According to PBE+D2, tetragonal Al2Ga3As3Sb2 (space group No. 119) has a calculated bandgap energy of 0.18 eV.
According to GFN1-xTB (tight binding), orthorhombic Ti3GeO8 (space group No. 65) has a directionally averaged hole effective mass (harmonic mean) of 1.186 m0.
According to MACE-MPA-0 (machine-learned potential), trigonal GeSiO4 (space group No. 150) (ordered P321 structure with 62% unlike-atom pairs) has a formation enthalpy of -2.37 eV/atom.
At the DFT (r2SCAN) level, orthorhombic zirconium titanate (space group No. 47) (under uniaxial strain of -1% in the [001] direction) (remark: doubtful) shows an electron effective mass m* of 0.97 m0.
According to SevenNet-0 (machine-learned potential), orthorhombic TiCdH3F3 (space group No. 47) has a volume of 17.9 Å3/atom.
According to DFT (LDA), chalcopyrite silver gallium disulfide (space group No. 122) (pressure: 2 GPa) has a volume of 20.1 Å3/atom. As measured, AgGaS2 (I-42d) at ambient pressure has a volume of 21.15 Å³/atom (diffraction).
At the DFT-PBEsol level, monoclinic NbBiZn2N4 (space group No. 6) (biaxial ε∥ = +0.75%, (010) plane) shows a longest N bond length in the first coordination shell of 2.360 Å and a strain perpendicular to the (010) plane of -0.436 %.
According to DFT-PBEsol, hexagonal ZrSiC2 (space group No. 186) (under uniaxial strain of -2.25% in the [0001] direction) has a directionally averaged hole effective mass (harmonic mean) of 0.819 m0.
At the DFT-PBEsol level, monoclinic Pb8S7Se (space group No. 10) (biaxial ε∥ = +0.75%, (001) plane) shows a strain energy per atom of 0.698 meV per atom and a direction-averaged in-plane stress σip (positive for tension) of 0.603 GPa.
At the DFT (r2SCAN) level, Zn4InGaO7 (space group P63/mmc) (+1.2% biaxial strain in the (0001) plane) shows an electron effective mass m* of 0.20 m0.
According to DFT-PBEsol, orthorhombic ruthenium diboride (+2% strain along [001], no Poisson relaxation) has a lowest zone-centre optic mode frequency (negative when imaginary) of 136.1 1/cm.
According to DFT-PBE, cubic SnSi3C4 (space group No. 215) has a directionally averaged hole effective mass (harmonic mean) of 0.597 m0, a modulus of rigidity (Hill average) of 145.9 GPa, an E_Hill of 347.2 GPa, a C11 of 322.6 GPa and a C12 of 118.6 GPa.
According to HSE06@PBE, monoclinic Ge2HfN4 (space group No. 6) has a calculated bandgap energy of 2.77 eV.
At the DFT (LDA) level, In2PSb (space group P-4m2) shows a C44 of 32.60 GPa, a Poisson's ratio (Voigt–Reuss–Hill average) of 0.306, a Vickers hardness (empirical model) of 3.805 GPa, a polycrystalline longitudinal elastic wave velocity vl of 4.057 km/s, a polycrystalline shear wave velocity of 2.146 km/s and a Debye characteristic temperature from elastic data of 232.4 K.
At the r²SCAN+rVV10 level, orthorhombic NbBiCa2O6 (space group No. 38) (with the lattice vectors of Sr2BiNbO6) (remark: doubtful) shows a directionally averaged hole effective mass (harmonic mean) of 1.800 m0.
According to PET-OMat-S (machine-learned potential), tetragonal Zn2Co2Ru2SiGe (space group No. 115) (shear strain of +2.25% between the [100] and [001] directions) has a strain energy per atom of 1.577 meV per atom and a shear component of the stress tensor of 1.761 GPa.
According to DFT-PBE, Na2TiMoO6 (space group P4/mmm) has a mass density of 4.042 g/cm3, a mean nearest-neighbor separation of 2.048 Å, a length of lattice vector a of 3.877 Å, a length of lattice vector c of 7.811 Å and a mean Na-site bond distance (CN = 4) of 2.584 Å.
At the PBE+D3(BJ) level, trigonal In8Se5S3 (space group No. 156) (shear strain of +0.75% between the [1-100] and [11-20] directions) shows a mean nearest-neighbor separation of 2.607 Å, a minimum distance from Se to its nearest neighbors of 2.640 Å and a longest Se bond length in the first coordination shell of 2.645 Å.
According to DFT-PBE, monoclinic AlSc3N4 (space group No. 12) (shear strain of +4.5% between the [100] and [010] directions) has a directionally averaged hole effective mass (harmonic mean) of 0.422 m0, a strain energy per atom of 8.624 meV per atom and a shear component of the stress tensor of 5.716 GPa.
At the DFT (LDA) level, cubic Cd3ScC (space group No. 221) shows a K0 of 85 GPa.
At the hybrid DFT (HSE06) level, tetragonal TiZrBa2O6 (space group No. 123) (under uniaxial strain of +2% in the [001] direction) shows a calculated lowest direct band-gap energy E_dir of 3.717 eV.
According to DFT-PBEsol, monoclinic SnGeSi2O8 (space group No. 5) (under uniaxial strain of -1.6% in the [100] direction) has an electron effective mass m* of 0.60 m0.
At the DFT (r2SCAN) level, SrTiO3 (space group P4mm) (+1.6% biaxial strain in the (001) plane) (remark: doubtful) shows a directionally averaged hole effective mass (harmonic mean) of 1.188 m0.
At the GFN1-xTB (tight binding) level, nevskite (BiSe) (space group P-3m1) shows a volume of 26.7 Å3/atom. In experiments on BiSe (Fm-3m), the volume is 26.87 Å³/atom (diffraction).